Crystal; Symmetry; experiment; Functional; Remark; Formation energy from the elements [eV/atom]
Sr3ZrTiRuO9; P3m1; -; GGA-PBEsol; -; -2.83
W₂Mo₂Te₅Se₃; Cm; -; GGA-PBE; doubtful: it includes the strain energy of another functional's geometry; -0.32
HgZnSe₂; P3m1; -; GGA-PBEsol; -; -0.40
Sc₂AlGaN₄; Cm; -; GGA-PBE; -; -1.18
Ti₅CN₄; I4/m; -; MACE-MPA-0 (machine-learned potential); -; -1.64
BaZnAsF; P4/nmm; -; PET-MAD-S 1.6 (machine-learned potential); -; -2.15
FeB-type TiSi; Pnma; formation enthalpy = -145 kJ/mol (direct reaction calorimetry); r²SCAN; doubtful: it includes the strain energy of another functional's geometry; -0.80
Sb₂O₃; P2₁/c; Sb2O3 (phase not stated): formation enthalpy = -705.48 kJ/mol (298 K); rSCAN; doubtful: it includes the strain energy of another functional's geometry; -1.46
theta-TaN; P6̄m2; TaN (hexagonal): formation enthalpy = -251 kJ/mol (298 K); r²SCAN; doubtful: it includes the strain energy of another functional's geometry; -1.35
BaSi₂; P6/mmm; BaSi2 (Pnma): formation enthalpy = -36.6 kcal/mol, or -0.529 eV/atom (298 K); PET-OMAD-S (machine-learned potential); -; -0.39
LuAl₃; P6₃/mmc; -; r2SCAN+SOC; -; -0.43
Zn4SSeTe2; Cm; -; r²SCAN; doubtful: it includes the strain energy of another functional's geometry; -0.70
Ag4WO4; I4/mmm; -; revTPSS; doubtful: it includes the strain energy of another functional's geometry; -0.55
MgSc; C2/m; -; MACE-MPA-0 (machine-learned potential); -; 0.00
Li₂Pd₃SN₈; R3̄m; -; GGA-PBE; -; 0.85
Co₆NiRuSi₁₆; Fm3̄m; -; GGA-PBE; doubtful: it includes the strain energy of another functional's geometry; -0.43